Computed values

Formula, Symmetry, Case, Theory, Remark, Result, measured
Y5Ge2O12, C2/m, -3.6% uniaxial strain along [100], r2SCAN, -, lattice constant a 11.80 Å; lattice constant b 5.809 Å; lattice constant c 7.253 Å; density 5.439 g/cm³; mean distance to the nearest neighbour 2.057 Å; shortest distance from Y to its first shell of neighbours 2.233 Å, -
trigonal Mn2Fe3Zn4, P-3m1, pressure: 12 GPa, r2SCAN, -, lattice constant a 4.071 Å; lattice constant c 7.445 Å; density 8.374 g/cm³; mean distance to the nearest neighbour 2.441 Å; mean distance from the Zn site to its 14 nearest neighbours 2.655 Å, -
PuIn2, Cmmm, +0.75% biaxial strain in the (100) plane, PBEsol, not the ground state, lattice constant a 5.043 Å; lattice constant b 8.885 Å; lattice constant c 3.175 Å; density 11.06 g/cm³; mean distance to the nearest neighbour 3.004 Å; shortest distance from Pu to its first shell of neighbours 3.175 Å, -
orthorhombic IrSBr, Pmmn, -, r2SCAN+D3(BJ), -, lattice constant a 3.588 Å; lattice constant b 4.600 Å; lattice constant c 7.990 Å; density 7.659 g/cm³; mean distance to the nearest neighbour 2.404 Å, -
rhombohedral Ta2W3Mo2, R-3m, (0001) plane strained biaxially by +1%, r2SCAN, -, lattice constant a 4.552 Å; lattice constant c 19.26 Å; density 15.93 g/cm³; mean distance to the nearest neighbour 2.724 Å; shortest distance from Ta to its first shell of neighbours 2.721 Å; longest distance from Ta to its first shell of neighbours 3.206 Å, -
tetragonal AgCu3In3, I4mm, -, PBEsol, "doubtful: the k-mesh, or the interpolation on it, may be too coarse", lattice constant a 3.243 Å; lattice constant c 22.57 Å, -
rhombohedral C4Cl3CoO4Ge, R3, pressure: 1.5 GPa, r2SCAN+D3(BJ), -, lattice constant a 9.487 Å; lattice constant c 8.593 Å; density 2.603 g/cm³; mean distance to the nearest neighbour 1.499 Å; shortest distance from Cl to its first shell of neighbours 2.154 Å; longest distance from Cl to its first shell of neighbours 2.154 Å, -
RbPrSe2, R-3m, at 2 GPa, PBEsol, -, lattice constant a 4.234 Å; lattice constant c 23.20 Å; density 5.316 g/cm³; mean distance to the nearest neighbour 3.020 Å; shortest distance from Se to its first shell of neighbours 2.911 Å; longest distance from Se to its first shell of neighbours 2.911 Å, "RbPrSe2 (R-3m) at ambient pressure: a = 4.352, c = 23.655 Å (153 K, X-ray diffraction)"